DFT-PBEsol gives the (010) surface of Ag2CuSn (space group P21/m) (6.8 Å film) an electronic DOS in a window of about ±0.2 eV centered on the Fermi energy of 0.353 states/eV per atom.
rSCAN gives a neutral Si vacancy (site 1 of 2) in Ge3Si3N8 (space group C2) (28-atom cell, from the pure elements) (remark: doubtful: it includes the strain energy of another functional's geometry) an energy of formation of 10.22 eV.
Experiment gives GeO2 (rutile, P42/mnm) a band gap of 4.68 eV. DFT-PBE predicts that alpha-cristobalite GeO2 (space group P41212) has a computed bandgap energy of 3.48 eV.
DFT (LDA) gives rhombohedral ordered Cd0.5Hg0.5S (space group No. 160) a computed largest energy gap near the Fermi level of 0.247 eV and a computed energy gap between occupied and unoccupied states of 0.247 eV.
PET-OMAD-S (machine-learned potential) gives rhombohedral ordered Hg0.2Zn0.8Se0.6Te0.4 (space group No. 160) a bulk modulus B of 53 GPa.
DFT (LDA) gives O substituting for N in Ga2NP (space group P-4m2) (1 in 8) a substitution energy E_sub of -1.93 eV.
In experiments on Ta2O5 (phase not stated), the electron affinity is 3.3 eV. DFT-PBEsol gives the (010) face of orthorhombic Ta2O5 (tantalum oxide) (space group No. 65) (t_film = 13.0 Å) an electron affinity χ of 4.72 eV.
DFT-PBE gives the (100) face of tetragonal Co-Cu-Al compound CoCuAl (space group No. 107) (t_film = 4.3 Å) an average nearest-neighbour interatomic distance of 2.432 Å, a film thickness measured between the outermost atomic centers of 3.118 Å and a shortest interatomic distance of 2.334 Å.
Experimentally, undoped C (diamond, Fd-3m) has a band gap of 5.4 eV (300 K). PBE+D3(BJ) gives neutral H at an interstitial site in cubic diamond (C) (32-atom host supercell) a computed largest energy gap near the Fermi level of 1.168 eV and a computed energy gap between occupied and unoccupied states of 0.183 eV.
rev-vdW-DF2 gives Ga substituting for Pb in alpha-PbO (space group P4/nmm) (1 in 16) a substitution energy E_sub of 0.25 eV.
revPBE predicts that the (010) surface of Na2CuF4 (space group P21/c) (13.8 Å film) has an E_vac − E_VBM of 5.11 eV.
DFT-HSE06 gives a neutral Ga-site vacancy in a sheet of GaSe (gallium selenide) (36-atom simulation cell, biaxially strained in-plane by +2%) a computed largest energy gap near the Fermi level of 1.251 eV, a computed energy gap between occupied and unoccupied states of 0.061 eV and a max. atomic spin moment ms of 0.042 μB.
DFT-PBE gives the (10-10) surface of dhcp Pd (space group P63/mmc) (7.1 Å film) an electronic DOS in a window of about ±0.2 eV centered on the Fermi energy of 2.305 states/eV per atom.
When Ba0.5Sr0.5TiO3 (alloy, Pm-3m) is measured, the optical gap is 3.2 eV (film, spin-coated at 8000 rpm on Si, annealed at 850 C, Tauc plot from reflectance). DFT-PBEsol gives a neutral O-site vacancy (5-fold site) in tetragonal ordered Ba0.5Sr0.5TiO3 (space group No. 107) (30-atom host supercell) (remark: doubtful: the moment doesn't fit the electron count, so bands are partly filled on this k-mesh) a computed largest energy gap near the Fermi level of 1.498 eV and a computed energy gap between occupied and unoccupied states of 0.000 eV.
DFT-PBEsol gives a neutral O-site vacancy (4-fold site) in orthorhombic ordered Sn0.5Si0.5O2 (space group No. 65) (supercell size: 24 atoms, reference: pure elements) an energy of formation of 3.67 eV.
DFT (LDA) gives a (11-20) film of ordered In0.5Ga0.5Sb (thickness ~9 Å, P replacing the outermost Sb atoms) an electron affinity χ of 4.04 eV.
PW91 gives the (100) surface of In3P2Sb (space group I-4m2) (8.6 Å film) (remark: doubtful: it includes the strain energy of another functional's geometry) a γ_surf of 0.44 J m⁻².
DFT (LDA) gives the (110) face of tetragonal PtNiGeSi (space group No. 99) (t_film = 7.1 Å) (remark: doubtful: it includes the strain energy of another functional's geometry) a γ_surf of 1.07 J m⁻².
HSE06@PBE predicts that a sheet of rhombohedral BiSbTe3 (space group No. 160) (layer count 3) (remark: doubtful) has an E_vac − E_VBM of 4.83 eV.
PET-OMAD-S (machine-learned potential) gives the (100) face of tetragonal Ag-Cu-In compound AgCuIn4 (space group No. 97) (t_film = 6.9 Å) a γ_surf of 0.65 J m⁻².
PET-OMAD-S+D3(BJ) (machine-learned potential) gives monoclinic Hf2ZrS4TeSe (space group No. 8) a heat of formation of -1.49 eV/atom.
revPBE gives the (100) face of tetragonal Al3PAs2 (space group No. 119) (t_film = 10.0 Å) an electron affinity χ of 4.43 eV.
As measured, bulk BAs (cubic (zinc blende), F-43m) has a band gap of 1.82 eV (single crystal, 300 K, UV-visible absorption). DFT (LDA) predicts that a sheet of hexagonal BAs (space group No. 194) (layer count 5) has a computed bandgap energy of 0.00 eV.
PBEsol+D3 gives Pb at the Ga position in tetragonal ordered In0.25Ga0.25Al0.5N (space group No. 111) (substituted fraction x = 1/4) a net magnetic moment of the simulation cell (spin only) of 0.926 μB and a max. atomic spin moment ms of 0.229 μB.